{"formula": "SeO₂", "sg": "No. 92", "xc": "PBEsol", "volume [Å³/atom]": 14.3, "experiment": "SeO2 (P42/mbc): volume = 14.65 Å³/atom (173 K, diffraction)"}
{"formula": "Pd5Ag", "sg": "P4/mmm", "xc": "PET-OMat-S (machine-learned potential)", "remark": "without LO-TO splitting", "highest zone-center phonon frequency [cm-1]": 201}
{"formula": "HfAuMg₂", "sg": "No. 216", "xc": "SCAN", "formation energy [eV/atom]": -0.37}
{"formula": "ordered Ge₀.₅Sn₀.₅", "sg": "No. 53", "case": "constrained to the SiSn lattice", "xc": "HSE06", "density of states within about 0.2 eV of the Fermi level [states/eV per atom]": 0.037}
{"formula": "Ti₃S₃Se₂Te", "sg": "No. 146", "xc": "HSE06+D3(BJ)", "formation energy [eV/atom]": -1.36}
{"formula": "HgZn₅Te₆", "sg": "No. 156", "xc": "r²SCAN", "lowest optical phonon at the zone centre (negative if imaginary) [cm⁻¹]": 19.33, "mean lattice thermal conductivity at 300 K [W/(m K)]": 2.865, "lattice thermal conductivity across the c axis at 300 K [W/(m K)]": 3.586, "mean lattice thermal conductivity at 300 K with a single isotope of each element [W/(m K)]": 2.947}
{"formula": "LiLu₂O₃H", "sg": "No. 71", "xc": "MACE-MPA-0 (machine-learned potential)", "bulk modulus [GPa]": 132}
{"formula": "Co₄Zn", "sg": "No. 87", "case": "16 GPa", "xc": "PBEsol", "lowest optical phonon at the zone centre (negative if imaginary) [cm⁻¹]": 201.7}